First-principles data

compound  space group  case  method  remark  result  measured
Ruddlesden-Popper Ba2ZrO4  I4/mmm, No. 139  under an applied pressure of 3 GPa  HSE06  -  calculated energy gap 4.62 eV  -
CaMgSe2  R-3m  -  PBEsol  -  directionally averaged hole effective mass (harmonic mean) 0.385 m_e; G_VRH 36.07 GPa; Young's modulus (Voigt–Reuss–Hill average) 89.66 GPa; C11 103.9 GPa; C12 34.02 GPa  -
Sc2CuAgSn2S6  Cm, No. 8  -  PET-OMAD-S (machine-learned potential)  -  cell volume per atom 20.3 Å3/atom  -
Cs3FCl2  P-3m1, No. 164  -  rSCAN  doubtful: it includes the strain energy of another functional's geometry  heat of formation -2.38 eV atom⁻¹  -
W2VC2Si  Cm  -  PBEsol  -  lowest optical phonon frequency at Γ (imaginary shown as negative) 152.1 cm-1; electron-phonon coupling constant λ 0.838; 300 K electron mean free path 1.679 nm  -
Ga7As6P  I-4m2, No. 119  -  r2SCAN  without LO-TO splitting  highest optical phonon frequency at Γ 358 cm-1  -
PdNi2Ga  P4/mmm  +0.8% biaxial strain in the (110) plane  AM05  -  cell volume per atom 12.3 Å3/atom  -
Hf2TiCN2  Imm2, No. 44  -  WC  doubtful: it includes the strain energy of another functional's geometry  heat of formation -1.59 eV atom⁻¹  -
SrPb3Se4  Cmmm, No. 65  -  BEEF-vdW  -  heat of formation -0.98 eV atom⁻¹  -
Te4SbAs3I4  Cm  -  rVV10  -  directionally averaged hole effective mass (harmonic mean) 0.497 m_e; G_VRH 10.43 GPa; Young's modulus (Voigt–Reuss–Hill average) 27.13 GPa; maximum zone-centre phonon frequency ω_max of the modelled cell 188.9 cm-1; TeAsI–TeSbI mixing energy (P21/m endmembers as reference) 3.418 meV atom⁻¹; isotropic Poisson ratio (VRH) 0.301  -
FePd3  I4/mmm  -  PBEsol  -  heat of formation -0.08 eV atom⁻¹  FePd3 (Pm-3m): formation enthalpy = -63.99 kJ/mol (high-temperature direct synthesis calorimetry)
Cs2Ag2HfSe4  C222, No. 21  -  EV93  -  electron effective mass m* 0.40 m_e  -
CaCuTeF  P4/nmm, No. 129  -  vdW-DF3-opt2  -  directionally averaged hole effective mass (harmonic mean) 0.472 m_e; C11 119.0 GPa; C12 32.97 GPa; C13 48.38 GPa; C33 79.21 GPa  -
InAuI2  C2/m, No. 12  uniaxial strain ∥ [100]: -1%  r2SCAN  -  cell volume per atom 40.2 Å3/atom  -
Y3PdHg2  P-3m1, No. 164  -  PBEsol  -  cell volume per atom 23.3 Å3/atom  -
Te2O2I7Br  P1, No. 1  -  BEEF-vdW  -  directionally averaged hole effective mass (harmonic mean) 1.614 m_e  -
WCoCu  Imm2, No. 44  at the lattice parameters of WCoPt  r2SCAN  -  calculated energy gap 0.00 eV  -
ordered W0.5Mo0.5Pt2  P4/mmm, No. 123  uniaxial strain ∥ [001]: +1.6%  EAM (force field)  -  cell volume per atom 15.6 Å3/atom  -
Ga2TeS  P63mc  +0.8% biaxial strain in the (0001) plane  r2SCAN+D3(BJ)  -  cell volume per atom 26.2 Å3/atom  -
InAlB2N4  Pm  -0.75% uniaxial strain along [001]  r2SCAN  -  strain energy per atom 0.699 meV atom⁻¹; uniaxial normal stress (compression negative) -3.087 GPa  -
Ba2CuAgCd2S5  Cm, No. 8  +0.75% equibiaxial strain in (001)  GW (G0W0 from r2SCAN)  -  calculated energy gap 1.85 eV  -
B4 zinc oxide  -  [1-100]–[11-20] shear strain: +1.8%  mBJ  -  calculated energy gap 2.61 eV  unstrained ZnO (P63mc): band gap = 3.34 eV
NaLiCdO2  C2/m  +1.5% biaxial strain in the (001) plane  r2SCAN  without LO-TO splitting  highest optical phonon frequency at Γ 554 cm-1  -
Mg2Al2Te4Se  P-3m1, No. 164  uniaxial strain ∥ [1-100]: +0.5%  r2SCAN+D3(BJ)  -  cell volume per atom 28.4 Å3/atom  -